Calculations on hexagonal La2O3 (P-3m1, #164) (-1.5% uniaxial strain along [1-100]) with DFT-PBEsol yield a volume per atom of 15.9 Å³/atom. In the lab, unstrained La2O3 (Ia-3) shows a volume of 18.62 Å³/atom (diffraction).